monoclinic Cd₂KCsSPo₂ [Cm]; r2SCAN; atomic volume: 37.6 Å³/atom
γ-copper monoiodide, under 2 GPa pressure; PET-OMAD-S (machine-learned potential); polycrystalline longitudinal elastic wave velocity v_l: 3.529 km s⁻¹; polycrystalline transverse sound velocity: 1.517 km s⁻¹; Debye temperature from elastic constants: 173.5 K; vs lab value: CuI (F-43m) at ambient pressure: Debye temperature = 168 K (polycrystal, calorimetric, adiabatic calorimetry from 5 K); CuI (zincblende, F-43m) at ambient pressure: longitudinal speed of sound = 2.797 km/s (single crystal, 300 K, Hill average of single-crystal constants, ultrasonic pulse)
LuCuGa [P63/mmc]; PBEsol; bulk modulus K: 97 GPa
tetragonal CuPt₂Mo [P4/mmm]; LDA+SOC; DOS within ~0.2 eV of E_F: 0.525 states/eV per atom
monoclinic NaO₂Cl [C2/c], uniaxial strain ∥ [001]: -0.5%; PBEsol (remark: without LO-TO splitting); top zone-centre optical mode: 836 cm^-1
tetragonal Sn₂BeMgAs₄ [I4̄]; SOGGA11 (remark: without LO-TO splitting); top zone-centre optical mode: 512 cm^-1
trigonal InZnMoF₆ [P312]; HSE06; ΔE_f: -2.32 eV per atom
monoclinic SnCa₂F₈ [C2/m], [010], [001] shear strain component = +1.5%; r2SCAN; calculated direct band gap: 5.702 eV
monoclinic Ga₂Cu₂STe₃ [C2], [100], [010] shear strain component = +5.4%; PET-OMat-S+D3(BJ) (machine-learned potential); softest optical mode frequency at q = 0 (negative if unstable): 52.42 cm^-1
monoclinic ZnAgRbS₂ [C2/c]; BEEF-vdW; calculated energy band gap: 1.19 eV; vs lab value: ZnAgRbS2 (alloy, I4/mmm): band gap = 2.05 eV (UV-vis diffuse reflectance)
tetragonal RhRuSrP₂ [I4̄m2]; r2SCAN; ρλ figure of merit for c-axis transport: 50.52 10⁻¹⁶ Ω m²
tetragonal Sc₂InYTe₂ [P4mm], +0.8% (001) biaxial strain; PET-OMat-S (machine-learned potential); atomic volume: 27.1 Å³/atom
monoclinic ZrLi₂RbCsSe₄ [P2]; HSE06; ΔE_f: -1.46 eV per atom
orthorhombic ordered Ge₀.₂₅Si₀.₇₅ [Cmcm], -2.25% (001) biaxial strain; r2SCAN; atomic volume: 20.0 Å³/atom
trigonal Au₉TiHf₂ [P3̄m1]; r2SCAN; crystallographic density D_x: 16.56 g cm⁻³; nearest-neighbor distance averaged over all atoms: 2.940 Å; lattice parameter a: 5.908 Å; c-axis lattice parameter: 7.223 Å; average distance from Ti to its 12 nearest neighbors: 2.951 Å; average distance from Hf to its 12 nearest neighbors: 2.953 Å
trigonal Al₃Ag₂ [P3̄m1]; HSE06 (remark: without LO-TO splitting); top zone-centre optical mode: 290 cm^-1
LiAu2Sn [Fm-3m]; r2SCAN; ΔE_f: -0.35 eV per atom
tetragonal Al₃GaIn₄P₈ [I4̄m2]; LDA (remark: doubtful: it includes the strain energy of another functional's geometry); ΔE_f: -0.37 eV per atom
CoPtCu [P4/nmm]; MACE-MPA-0 (machine-learned potential); softest optical mode frequency at q = 0 (negative if unstable): 64.17 cm^-1
hexagonal CeSH [P6₃/mmc]; PBEsol; calculated energy band gap: 0.00 eV
orthorhombic Zn₃CaSeTeS₂ [Pmm2]; r2SCAN; total (electronic + ionic) dielectric constant: 9.0
BaZnTe2O7 [Ama2]; MACE-MPA-0 (machine-learned potential) (remark: without LO-TO splitting); top zone-centre optical mode: 736 cm^-1
ScZrAl [P4/nmm]; SevenNet-l3i5 (machine-learned potential); bulk modulus K: 75 GPa
tetragonal K₄H₃F [I4/mmm]; r²SCAN+D3(BJ); ΔE_f: -0.98 eV per atom
rhombohedral TlRbO [R3m]; r²SCAN+D3(BJ)-ATM; directional harmonic mean hole mass ⟨1/m_h*⟩⁻¹: 2.056 m₀
tetragonal In₃PdIr₂ [P4/mmm]; HSE06; atomic volume: 16.9 Å³/atom
In3GaAlP5 [Cm], at 6 GPa; r2SCAN; softest optical mode frequency at q = 0 (negative if unstable): 59.28 cm^-1; mean clamped-ion dielectric constant: 8.764; mean long-wavelength refractive index: 2.960
orthorhombic SnCdSTe [Pmm2]; r2SCAN; DOS within ~0.2 eV of E_F: 0.051 states/eV per atom
hexagonal InTi₆Si [P6̄m2]; MACE-MPA-0 (machine-learned potential); ΔE_f: -0.27 eV per atom
cubic Y₄O [Pm3̄m]; r2SCAN; DOS within ~0.4 eV of E_F: 1.164 states/eV per atom; maximum zone-centre phonon frequency ω_max of the modelled cell: 247.7 cm^-1
trigonal Hg₅Cd₃S₆Se₂ [P3m1]; HSE06; atomic volume: 26.7 Å³/atom
orthorhombic ZnNbTi [Imm2]; rMS-RPBEl; DOS within ~0.2 eV of E_F: 0.648 states/eV per atom; average electron speed at the Fermi level: 3.567 10⁵ m/s